compound & space group & system & observed & theory & remark & mean atomic volume [Å^3/atom] \\
\hline
In$_3$Au$_4$Sb & Cmmm & - & - & MACE-MPA-0 (machine-learned potential) & doubtful: it relaxed to a cell whose proportions differ from the given one's by over 8% & 23.8 \\
TiCu$_2$MgSe$_4$ & I$\bar{4}$ & - & - & MACE-MPA-0 (machine-learned potential) & - & 23.6 \\
Au₂CuPbTe₄ & I-42m & - & - & HSE06 & - & 31.0 \\
C$_{10}$H$_6$Cl$_2$CuI$_4$N$_2$ & P$\bar{1}$ & - & volume 18.06 Å³/atom (293 K, diffraction) & rVV10 & - & 17.3 \\
GaIn$_3$Sb$_4$ & I2$_1$2$_1$2$_1$ & - & - & PET-OMat-S (machine-learned potential) & - & 34.8 \\
C$_4$N$_5$S$_3$ & P$\bar{1}$ & +1% biaxial strain parallel to (100) & unstrained C4N5S3 (P-1): volume 13.91 Å³/atom (293 K, diffraction) & r2SCAN+D3(BJ) & - & 13.7 \\
MnAl$_2$Mg$_2$S$_6$ & C2/m & - & - & MACE-MPA-0 (machine-learned potential) & - & 18.1 \\
BaZrPbO5 & C2/c & -1% biaxial strain in the (100) plane & - & PBEsol & - & 16.2 \\
In$_3$Ni$_4$Y$_2$ & P$\bar{3}$m1 & - & - & vdW-DF3-opt1 & - & 17.4 \\
VRu5 & Cmmm & - & - & PBEsol & - & 13.3 \\
Nb$_3$TiCN$_3$ & P3m1 & -3.6% [11$\bar{2}$0] uniaxial strain & - & PET-MAD-S 1.6 (machine-learned potential) & - & 10.6 \\
La$_3$Se$_4$ & R$\bar{3}$m & - & La3Se4 (I-43d): volume 26.56 Å³/atom (diffraction) & optPBE-vdW & - & 32.4 \\
Sn$_3$SiC & Cm & - & - & PBEsol & - & 23.1 \\
In3Bi3Se7S & R3m & +2.25% biaxial strain in the (11-20) plane & - & r²SCAN & - & 30.6 \\
In$_4$AlP$_3$Bi$_2$ & I$\bar{4}$m2 & - & - & r²SCAN & - & 29.2 \\
HfZrSe6 & Pm & - & - & r2SCAN+D3(BJ) & - & 23.7 \\